Computed values

Crystal, Space group, System, Functional, Remark, Result, measured
VWC2, P-6m2, shear strain of +6.75% between the [1-100] and [0001] directions, DFT (PBEsol), -, DOS at E_F 0.537 states/eV per atom; average electron speed at the Fermi level 4.652 10⁵ m/s; E(ε) − E(0) 21.09 meV/atom; σ_shear 8.794 GPa, -
BaMgSe2, R-3m, at 6 GPa, MACE-MPA-0 (machine-learned potential), -, average volume per atom 25.6 Å3/atom, -
ZrSSe, -, two-dimensional crystal, HSE06 hybrid DFT, -, electron affinity χ 4.97 eV, -
Ga4AsSb3, Cm, at 2 gigapascals, DFT-LDA, -, average volume per atom 25.9 Å3/atom, -
Pb2BiTaO6, Pmm2, -, r2SCAN+rVV10, -, "ρ 9.077 g/cm³; mean nearest-neighbour (NN) spacing 2.078 Å; a 3.913 Å; b-axis lattice constant 7.922 Å; c lattice constant 5.313 Å; ⟨d_NN⟩ (Pb site, 6-fold coordination) 2.609 Å", -
Y2NiSiO6, P4/mmm, -, DFT (PBE), -, ΔE_f -2.49 eV per atom, -
YGaAl2O6, R32, -, DFT (PBEsol), -, ΔE_f -2.88 eV per atom, -
AuAgHg2, Pmm2, "under biaxial strain of -2.25% in the (001) plane, other dimensions fixed", DFT (PBE), -, calculated E_g 0.00 eV, -
NbWTe3S, -, two-dimensional crystal, DFT (PBEsol), -, E_vac − E_F 5.01 eV, -
Li5AgCl6, C2/m, +2% biaxial strain in the (010) plane, vdW-DF-C09, -, calculated E_g^dir 3.869 eV, -
NiInSn, Cm, -, PET-OMat-S (machine-learned potential), without LO-TO splitting, highest phonon wavenumber at q = 0 (without LO–TO splitting) 181 cm^-1, -
CuSe, P4/nmm, -, PBEsol+D3(BJ), doubtful: it includes the strain energy of another functional's geometry, structural energy difference relative to the Cmcm form 9.87 meV/atom, -
TiSiO4, P63mc, -, HSE03, -, calculated E_g 5.37 eV, -
Zr3HfO8, P-4m2, +2% biaxial strain parallel to (001), HSE06@PBE, -, calculated E_g 5.76 eV, -
AlPS4, P-42c, +1.6% biaxial strain parallel to (001), PBE+D3(BJ), -, average volume per atom 23.5 Å3/atom, unstrained AlPS4 (P222): volume 23.99 Å³/atom (diffraction)
CdMnSe2, R-3m, -2.4% biaxial strain parallel to (0001), DFT (PBEsol), -, net magnetic moment μ 0.00 μB per atom, -